Computed values

compound & symmetry & system & experiment & functional & remark & result \\
\hline
orthorhombic Hg5MgS6 & C222 & - & - & PBEsol & doubtful & cell volume per atom 25.0 A^3/atom \\
tetragonal Al2BaIn2SrTe8 & P422 & - & - & PET-MAD-S 1.6 (machine-learned potential) & - & formation energy -1.02 eV atom⁻¹ \\
monoclinic IrTi4Zr & C2/m & - & - & r2SCAN & - & DOS near EF (about ±0.2 eV) 0.979 states/eV per atom \\
tetragonal PdV5 & P4/mmm & (001)-plane biaxial strain: +1.6%, cell clamped out of plane & - & r2SCAN & - & average nearest-neighbor distance 2.591 Å; shortest V–neighbor distance in the first coordination shell 2.550 Å; longest V bond length in the first coordination shell 3.049 Å \\
tetragonal Mo3Ti5 & P4/mmm & -2.25% strain applied along the [001] axis & unstrained Ti0.625Mo0.375 (alloy, bcc, Im-3m): band gap = 0 eV (a metal, no gap) & HSE06 & - & theoretical electronic band gap 0.00 eV \\
orthorhombic Cr2GeMo & Ama2 & under biaxial strain of -3% in the (010) plane & - & MACE-MPA-0 (machine-learned potential) & - & strain-induced change in total energy 29.20 meV/atom; mean in-plane stress σ∥ (positive = tensile) -12.44 GPa \\
C26H8I2F14N2O4 & P-1 & - & - & r2SCAN+D3(BJ) & doubtful: two programs disagree under rVV10 & lattice parameter b 11.39 Å; c 11.54 Å \\
trigonal Fe4HfTi & P-3m1 & - & - & r2SCAN & doubtful & DOS near EF (about ±0.4 eV) 0.568 states/eV per atom; spin polarization P close to the Fermi level -7.72 %; arithmetic mean of the Voigt and Reuss shear moduli 88.92 GPa; Hill Young's modulus EH 222.4 GPa; elastic stiffness coefficient c11 282.1 GPa; elastic stiffness coefficient c12 86.59 GPa \\
trigonal CoCs2F6Li & P-3m1 & - & - & PBEsol & - & cell volume per atom 16.5 A^3/atom \\
trigonal CrSe4Te2W2 & P3m1 & - & - & evGW0@r2SCAN & - & theoretical lowest direct bandgap 0.712 eV \\
HfSiC2 & R3m & - & - & WC & - & theoretical lowest direct bandgap 0.886 eV \\
Ta5C4N & R-3m & - & - & PET-OMat-S (machine-learned potential) & - & elastic stiffness coefficient c44 165.8 GPa; Hill-averaged Poisson ratio 0.296; longitudinal wave velocity of the polycrystalline aggregate 5.911 km s⁻¹; vt (polycrystal) 3.182 km s⁻¹; θD from the mean sound velocity 473.0 K \\
trigonal PtS6Zr2 & P-31m & - & - & r2SCAN+D3(BJ) & - & cell volume per atom 21.8 A^3/atom \\
L12 Fe3Ga & Pm-3m & +1% strain applied along the [110] axis & unstrained Fe3Ga (Pm-3m): volume = 12.67 Å³/atom (diffraction) & OFR2 & - & cell volume per atom 11.7 A^3/atom \\
tetragonal LaNiSb2 & P4/nmm & - & - & rMS-RPBEl & - & cell volume per atom 24.3 A^3/atom \\
tetragonal BC2Sc2 & I4/mmm & under biaxial strain of +1.5% in the (001) plane & - & AM05 & - & DOS near EF (about ±0.2 eV) 0.378 states/eV per atom \\
rhombohedral Ni2PtSi4 & R-3m & - & - & PBEsol & - & formation energy -0.56 eV atom⁻¹ \\
trigonal STe2Zn3 & P3m1 & +1% axial strain along [1-100] at fixed cross-section & - & Stillinger-Weber (force field) & - & strain-induced change in total energy 1.106 meV/atom; stress along the uniaxial loading direction (positive for tension) 1.353 GPa \\
monoclinic HfPt2S10Ta2 & C2/m & under biaxial strain of +1.5% in the (001) plane & - & r2SCAN+D3(BJ) & - & a 13.24 Å; lattice parameter b 3.532 Å; c 13.08 Å; theoretical density 6.808 g cm⁻³; average nearest-neighbor distance 2.414 Å; shortest Pt–neighbor distance in the first coordination shell 2.375 Å \\
rhombohedral B2Ba2CoO6 & R-3m & - & - & PBEsol+SOC & - & DOS near EF (about ±0.4 eV) 0.337 states/eV per atom; highest spin magnetic moment among all atomic sites 2.580 Bohr magnetons; maximum on-site orbital magnetic moment (absolute value) 0.376 Bohr magnetons \\
tetragonal IrNi7 & P4/mmm & - & - & PBEsol & - & softest optical mode frequency at q = 0 (negative if unstable) -107.9 cm⁻¹ \\
monoclinic Cd4Se3Te & Cm & under biaxial strain of +2.4% in the (100) plane & - & MACE-MPA-0 (machine-learned potential) & - & strain-induced change in total energy 7.768 meV/atom; mean in-plane stress σ∥ (positive = tensile) 1.587 GPa \\
tetragonal AuBr4Cl2CuRb2 & I4/mmm & at a pressure of 1.5 GPa & - & PBEsol+DMFT & - & maximum PM-phase persistent d-shell moment 0.003 Bohr magnetons; max. instantaneous d moment 0.271 Bohr magnetons \\
cubic Br6Cs2GaNa & Fm-3m & - & - & WC & - & CBM effective mass 0.31 mₑ \\